DFT results

## HfSnTe4 (space group P-1)
r2SCAN+D3(BJ) results
volume: 32.6 Å³/atom

## ZrVI₆ (zirconium vanadium iodide) (space group P3̄1m)
r2SCAN+D3(BJ) results
remark: not the ground state
volume: 38.0 Å³/atom

## CdZnHg2STe3 (space group Amm2), -0.8% biaxial strain in the (001) plane
GGA-PBEsol results
volume: 30.1 Å³/atom

## intermetallic NiAuAl₂ (space group P3m1)
HSE06 results
volume: 14.9 Å³/atom

## intermetallic BaCuZnIn (space group R3m)
GGA-PBEsol results
volume: 25.2 Å³/atom

## ThTeF₂ (space group Pmmn), -2.4% uniaxial strain along [001]
HSE06 results
volume: 19.2 Å³/atom

## dicobalt carbide (space group Pnnm), +1.2% uniaxial strain along [100]
r²SCAN results
volume: 8.9 Å³/atom
measured: unstrained Co2C (Pnnm): volume 9.38 Å³/atom (diffraction)

## RbF2 (space group I4/mmm), +2% uniaxial strain along [100]
SevenNet-l3i5 (machine-learned potential) results
volume: 20.2 Å³/atom

## Ni₃Sb (nickel antimonide) (space group I4/mmm)
PET-OMat-S (machine-learned potential) results
volume: 12.9 Å³/atom
measured: Ni3Sb (Pmmn): volume 13.02 Å³/atom (diffraction)

## intermetallic MgZrNi₂ (space group Fm3̄m)
HSE06 results
volume: 15.0 Å³/atom

## intermetallic TaIrAl (space group Imma)
HSE06 results
volume: 15.2 Å³/atom

## ZrAlC (zirconium aluminum carbide) (space group P4/nmm)
GGA-PBEsol results
volume: 13.9 Å³/atom

## SnTe (space group R-3m)
LDA results
volume: 30.9 Å³/atom
measured: SnTe (Fm-3m): volume 31.11 Å³/atom (diffraction)

## Si2CGe (space group Fmm2)
PET-MAD-S 1.6 (machine-learned potential) results
volume: 16.3 Å³/atom

## HfTi₂S₅Se (space group P3m1)
r2SCAN+D3(BJ) results
volume: 20.7 Å³/atom

## stannous bromide (space group C2/m)
r2SCAN+rVV10 results
volume: 31.2 Å³/atom

## Ge₃P₄ (space group P31c)
GGA-PBEsol results
volume: 21.5 Å³/atom

## cuprous nitride (space group Pm3̄m)
AM05 results
volume: 13.4 Å³/atom
measured: volume 13.87 Å³/atom (diffraction)

## barium aluminum niobate (space group Fm3̄m), +1% uniaxial strain along [111]
r²SCAN results
volume: 12.8 Å³/atom

## intermetallic Ru₂Cu₂Zn₃Cd (space group Fmmm), -1% biaxial strain in the (001) plane
AM05 results
volume: 13.2 Å³/atom

## La3AlC (space group Pm-3m)
GGA-PBEsol results
volume: 27.0 Å³/atom

## chalcopyrite Ga₀.₅Al₀.₅N, +2.4% biaxial strain in the (100) plane
GGA-PBEsol results
volume: 11.1 Å³/atom

## intermetallic Ta₂Al₃Sn (space group Fmmm)
r²SCAN results
volume: 21.7 Å³/atom

## CaCuSiGe2 (space group I4mm)
PET-OMat-S (machine-learned potential) results
volume: 18.8 Å³/atom